Computed values

Crystal & Space group & System & Functional & Remark & ΔEf [eV/atom] & experimental value \\
\hline
zinc-blende manganese monoantimonide & - & - & r²SCAN & doubtful: it includes the strain energy of another functional's geometry & 0.09 & MnSb (hexagonal, P63/mmc): formation enthalpy = -27.2 kJ/mol (298 K) \\
thiospinel CuFeCr4S8 & - & - & MACE-MPA-0 (machine-learned potential) & not the ground state & -0.59 & - \\
monoclinic As5 In8 P3 & Pm & Pm order with 50% unlike pairs & r²SCAN & - & -0.38 & - \\
rhombohedral Hg2 Mg3 S2 Se3 & R3m & - & r²SCAN & doubtful: it includes the strain energy of another functional's geometry & -0.99 & - \\
hexagonal Co1 O2 Zn1 & P-6m2 & - & PBEsol & - & -0.96 & - \\
PdGe & P63/mmc & started as wurtzite & SCAN & doubtful: it includes the strain energy of another functional's geometry & -0.16 & - \\
triclinic Cr3 Mn3 Ni16 Si7 & P1 & - & PBE & - & -0.40 & - \\
monoclinic Nb1 S3 Se5 W3 & Cm & - & PBE+D3(BJ) & - & -0.76 & - \\
Sn2 Te6 Zr1 & - & sheet & LDA & - & -0.25 & - \\
orthorhombic Mo1 Re3 & Pmm2 & - & LDA & doubtful: it includes the strain energy of another functional's geometry & 0.13 & - \\
LaCeB6C6 & R3m & - & PBEsol & - & -0.09 & - \\
rhombohedral Cs1 F2 Na1 & R-3m & - & revPBE & - & -2.76 & - \\
monoclinic Cr4 Ge1 O8 & C2/m & - & PBE+U & - & -2.08 & - \\
monoclinic Pt1 Se4 V1 & P2/m & - & LDA & doubtful: it includes the strain energy of another functional's geometry & -0.44 & - \\
ZrTi3NbN5 & I4mm & - & rev-vdW-DF2 & doubtful: it includes the strain energy of another functional's geometry & -1.75 & - \\
cubic I6 K3 Lu1 & Fm-3m & - & PET-OMat-S (machine-learned potential) & - & -1.49 & - \\
cubic platinum monosilicide & Pm-3m & - & SCAN & doubtful: it includes the strain energy of another functional's geometry & -0.27 & PtSi (Pnma): formation enthalpy = -120 kJ/mol, or -0.62 eV/atom (298.15 K) \\
tetragonal Ca1 F4 Ge1 & P4/nmm & - & LDA & doubtful: it includes the strain energy of another functional's geometry & -3.12 & - \\
MgAl2HfO6 & P4/mmm & - & PBE & - & -2.61 & - \\
In2CS & R3m & - & LDA & - & 0.23 & - \\
rhombohedral Pb1 Se2 Sn1 Te1 & R3m & - & rVV10 & - & -0.30 & - \\
W3Ti4MoSi8 & Pm & - & PBEsol & - & -0.47 & - \\
monoclinic Hf1 Mo2 N3 & C2/m & - & PBEsol & doubtful: it includes the strain energy of another functional's geometry & -1.14 & - \\
cubic Ag1 P3 & Pm-3m & - & PBE & - & 0.76 & Ag1 P3 (phase not stated): formation enthalpy = -16.5 kcal/mol, or -0.179 eV/atom (298 K) \\
rhombohedral As5 Ga7 Sb2 & R3m & - & SevenNet-l3i5 (machine-learned potential) & - & -0.27 & - \\
tetragonal Hf1 O8 Ti1 Zr2 & P-4m2 & - & PBE & - & -3.24 & - \\
AgInTe2 & P4/mmm & - & PBEsol & - & -0.15 & AgInTe2 (I-42d): formation enthalpy = -123 kJ/mol \\
monoclinic Ge8 Si5 Sn3 & Cm & Cm order with 54% unlike pairs & revTPSS & doubtful: it includes the strain energy of another functional's geometry & 0.06 & - \\
hexagonal Mo2 N3 W1 & P63/mmc & - & PET-MAD-S 1.6 (machine-learned potential) & - & -0.45 & - \\
trigonal S3 Se1 Sn1 Ti1 & P3m1 & - & optB88-vdW & - & -0.69 & - \\
hexagonal C1 N1 Nb1 V1 & P-6m2 & - & PET-OMAD-S (machine-learned potential) & - & -0.74 & - \\
tetragonal Al1 Ga1 In2 N4 & I-4 & - & MACE-MPA-0 (machine-learned potential) & - & -0.46 & - \\